Simulation summary

According to PBE, BAlSb2 (space group P-4m2, No. 115) has a lattice constant a of 4.030 angstrom and a c of 5.926 angstrom.
According to PBE, the (010) surface of Ge2SiC3 (space group Cm) (8.0 Å film) has a surface energy σ of 1.15 J m⁻².
According to LDA, the GeSiO4 (100) surface (space group Pmn2_1, No. 31) (8.3 Å thick) has a surface energy σ of 2.53 J m⁻².
At the PBE level, the MgSn2O3 (010) surface (space group P2_1/m, No. 11) (8.0 Å thick) shows a surface energy σ of 0.48 J m⁻².
At the PBE level, the (100) surface of TaMoN (space group P4/nmm) (7.7 Å film) shows an electron work function of 3.95 eV.
At the PBE level, HfNi4As2 (space group P4_2/mnm, No. 136) shows a volume of 13.4 Å³ per atom.
According to rev-vdW-DF2, a C-for-B substitution in YRu3B2 (space group P6/mmm, No. 191) (dopant: C, 8.33%) has an average DOS within approximately ±0.4 eV of the Fermi level of 0.658 states/eV per atom.
At the PBE level, Na6SbPS8 (space group P-4, No. 81) shows an average ε_∞ of 4.381 and a long-wavelength index of refraction (isotropic average) of 2.093.
At the PBE level, a neutral W vacancy in MoWSe4 (space group P-6m2, No. 187) (periodic cell with 24 atoms) (remark: doubtful: the moment doesn't fit the electron count, so bands are partly filled on this k-mesh) shows a total spin moment per cell of 0.745 Bohr magnetons and a maximum site-projected spin moment of 0.098 Bohr magnetons.
At the PBEsol level, Ge4Si (space group C2/m, No. 12) shows a volume of 22.3 Å³ per atom.
According to PBE+D3(BJ), a neutral Mo antisite on the Ti site in TiMoS2Se2 (space group P-6m2, No. 187) (supercell size: 24 atoms, reference: pure elements) has a formation energy E_f of 1.50 eV.
According to HSE06@PBE, the CuPt-ordered GaAlAs2 (11-20) surface (4.0 Å thick) has a conduction band minimum below the vacuum level of 3.43 eV.
At the HSE06 level, a Sn-for-As substitution in InAlAsP (space group P3m1, No. 156) (on 1 of 9 sublattice sites) shows a theoretical largest gap near E_F of 1.159 eV, a theoretical energy gap between occupied and unoccupied states of 0.105 eV and a maximum site-projected spin moment of 0.192 Bohr magnetons.
According to r2SCAN, an O-for-N substitution (site 2 of 3) in HfTi4N5 (space group R-3m, No. 166) (dopant: O, 20%) (remark: doubtful) has a c of 37.69 angstrom.
According to PET-OMat-S (machine-learned potential), neutral interstitial H in ZnTe (32-atom host supercell, Te-rich regime) has a formation energy E_f of 1.62 eV.
In the lab, Te (P3121) shows a work function of 4.95 eV. At the PBE level, the trigonal Te (0001) surface (space group P3_121, No. 152) (8.0 Å thick) shows an electron work function of 4.56 eV.
At the PET-OMat-S (machine-learned potential) level, the HfMoFe2Sb2 (11-20) surface (space group R3m, No. 160) (8.4 Å thick) shows a surface energy σ of 1.57 J m⁻².
According to PBE, a neutral Zn vacancy in La2NiZnO6 (space group R-3, No. 148) (periodic cell with 40 atoms) has a theoretical largest gap near E_F of 0.833 eV and a theoretical energy gap between occupied and unoccupied states of 0.000 eV.
According to PBEsol, an In-for-Si substitution in HfSiO4 (space group F-43m, No. 216) (on 1 of 4 sublattice sites) has a total spin moment per cell of 1 Bohr magnetons and a maximum site-projected spin moment of 0.084 Bohr magnetons.
At the PBEsol level, Sr2HfZrO6 (space group I4/m, No. 87) shows a volume of 13.6 Å³ per atom.
According to PBE, the LaYO3 (010) surface (space group C2/m, No. 12) (7.6 Å thick) has a conduction band minimum below the vacuum level of 1.30 eV.
At the PBE level, a 2D slab of GaBiSb6Se4Te8 (remark: doubtful: it includes the strain energy of another functional's geometry) shows a ΔE_f of -0.18 eV per atom.
According to PBEsol, the (10-10) surface of hexagonal InGaO3 (space group P63/mmc) (5.7 Å film) has a surface energy σ of 0.97 J m⁻².
At the PBEsol level, the ZrO2 (100) surface (space group Pca2_1, No. 29) (10.5 Å thick) shows an E_vac − E_VBM of 7.34 eV.